First-principles data

- NbSi6TaV in P2: rev-vdW-DF2 volume 14.1 Å³/atom
- MgO6Si2Zn in R3: r²SCAN volume 8.9 Å³/atom
- Ge7Si3 in R3m: Tersoff (force field) volume 21.8 Å³/atom
- Nb2O6Pb in R3, (0001) in-plane biaxial strain of -1%: PET-OMAD-S (machine-learned potential) (remark: doubtful) volume 13.3 Å³/atom [experiment: unstrained Nb2O6Pb (R3m): volume = 13.62 Å³/atom (diffraction)]